Computed values

A neutral Au-on-Hf antisite defect (10-fold site) in Hf₃Au₅ (space group P4/mmm) (32-atom cell, Au-rich) was studied in PBEsol, where its E_f equals 0.1 eV.
Within PET-OMat-S (machine-learned potential), a vanadium-for-Mo substitution in Ta₃Mo₂ (space group I4/mmm) (1 in 10) is found to have a substitutional energy of 0.5 eV.
Cl substituting for Te in tetradymite-type Sb2SeTe2 (space group R-3m) (1 in 14) was studied in optB86b-vdW, where its theoretical ε(lowest unoccupied) − ε(highest occupied) equals 0.000 eV.
Ca3MnN4 (space group Pmn21) was studied in HISS, where its highest spin magnetic moment among all atomic sites equals 1.145 μ_B.
Within r2SCAN+D3(BJ), a neutral B interstitial in Ca2LaSe3 (space group P-3m1) (24-atom cell) is found to have an electronic density of states near the Fermi level (within about 0.4 eV) of 0.213 states/eV per atom.
MgTa₄Rh₅(101) surface (space group P4/mmm) (11.4 Å film) was studied in r2SCAN+SOC, where its electronic density of states near the Fermi level (within about 0.2 eV) equals 0.696 states/eV per atom.
ZrCr₆Ge₆(101̄1) surface (space group P6/mmm) (11.5 Å film) was studied in r2SCAN, where its electron work function equals 4.6 eV.
Within PBEsol, the (112̄0) surface plane of KTe (dipotassium ditelluride) (space group P6₃/mmc) (5.6 Å film) is found to have an ionisation energy of 3.0 eV.
Rb₂NaP (space group P6₃/mmc) was studied in BLYP (remark: without LO-TO splitting), where its highest optical phonon frequency at Γ equals 159 cm⁻¹.
Within PET-OMAD-S (machine-learned potential), Cu4Si2TeSe5 (space group P1) is found to have a bulk elastic modulus of 69 GPa.
A neutral In vacancy in MnPd6In (space group P4/mmm) (32-atom cell) was studied in PBEsol, where its electronic density of states near the Fermi level (within about 0.4 eV) equals 0.936 states/eV per atom, its spin polarization near the Fermi level equals 4.27 %, its net spin magnetic moment per cell equals 17.48 μ_B and its highest spin magnetic moment among all atomic sites equals 3.905 μ_B.
BaY2Se3 (space group C2/m) was studied in PBEsol, where its electronic density of states near the Fermi level (within about 0.4 eV) equals 0.404 states/eV per atom.
La₃AgO₆ (space group P2/m) was studied in r2SCAN, where its enthalpy of formation equals -2.9 eV per atom.
A (101) film of Zr3Fe2Au (about 9 Å thick (on the ordered crystal's own axes), with Mn for the outermost Fe) was studied in HSE06, where its electron work function equals 3.6 eV.
Nb₃Ge₂ (space group P4/mbm) was studied in PBEsol, where its enthalpy of formation equals -0.5 eV per atom.
Ta₂CN(112̄0) surface (space group P6̄m2) (7.4 Å film) was studied in PBEsol, where its electron work function equals 4.5 eV.
CdHgZn₂S₃Se (space group Cm) was studied in vdW-DF-cx, where its volume per atom equals 24 Å3/atom.
Mg2CdHgSe4 (space group I-42m) was studied in MACE-MPA-0 (machine-learned potential), where its elastic tensor component C44 equals 22.39 GPa and its ν (Hill average) equals 0.336.
CsLiSeO₄ (space group F4̄3m) was studied in r2SCAN (remark: doubtful), where its hole effective mass (harmonic mean over directions) equals 2.801 m_e.
Within PBEsol, the (010) surface of Au5Sn2Sb2 (space group C2/m) (8.9 Å film) (remark: doubtful: the cells may differ in a second way, such as a distortion that only some of them made, so their differences needn't come from the stated change) is found to have a surface energy of 0.5 J/m^2.
Within LAK, a Bi-for-Pb substitution (next to 6 Te) in Pb₃Sn₃SeTe₅ (space group P2/m) (1 in 6) (remark: doubtful: it includes the strain energy of another functional's geometry) is found to have a substitutional energy of 1.5 eV.
orthorhombic antiperovskite Sr₃SiO(100) surface (7.1 Å film) was studied in SevenNet-l3i5+D3(BJ) (machine-learned potential), where its surface energy equals 0.6 J/m^2.
La₂Cu₆Al (space group P3̄m1) was studied in MS-B86bl, where its electronic density of states near the Fermi level (within about 0.4 eV) equals 0.548 states/eV per atom.
Within r2SCAN, LaTi₇Ni₄ (space group I4̄m2) (middle pair) (remark: doubtful) is found to have a pair association energy (negative favors association) of -0.284 eV.
Within r2SCAN+D3(BJ), Hf₃TaSe₄Te₄ (space group Cm) is found to have an electronic density of states near the Fermi level (within about 0.4 eV) of 0.322 states/eV per atom.
Within OFR2, wurtzite magnesium selenide is found to have a theoretical largest gap near EF of 2.864 eV and a theoretical ε(lowest unoccupied) − ε(highest occupied) of 2.864 eV. Measurements on MgSe (zincblende, F-43m) find a band gap of 4.0 eV.
Cs₂Sr₄BiSbO₁₀ (space group C2/m) was studied in vdW-DF3-opt1, where its largest normal-mode wavenumber at the simulation cell's Brillouin-zone center equals 668.0 cm⁻¹ and its energy of mixing ΔE_mix (reference states: CsSr₂BiO₅ and CsSr₂SbO₅, both in space group Immm) equals 0.209 meV per atom.
Within HSE06, Sc₂C₃N₆ (space group R3̄c) is found to have a cell length a of 5.990 Å and a lattice parameter c of 28.81 Å.
rutile germanium dioxide(100) surface (space group P4₂/mnm) (6.6 Å film) was studied in HSE06@PBE, where its theoretical Eg (direct) equals 4.215 eV. As measured, bulk GeO2 (rutile, P42/mnm) has a band gap of 4.68 eV (10 K, optical absorption).
Within r2SCAN+SOC, a neutral Se-site vacancy in Y₄TeSe₂ (space group R3̄m) (28-atom cell, from the pure elements) (remark: doubtful: it includes the strain energy of another functional's geometry) is found to have an E_f of 4.6 eV.
Within r2SCAN, a neutral In self-interstitial in In₂Ga₂PAs₃ (space group Fmm2) (32-atom cell) is found to have a theoretical ε(lowest unoccupied) − ε(highest occupied) of 0.000 eV.
Within HSE06, InGaAs₂ (space group Cmmm) is found to have an average distance from Ga to its 4 nearest neighbors of 2.483 Å.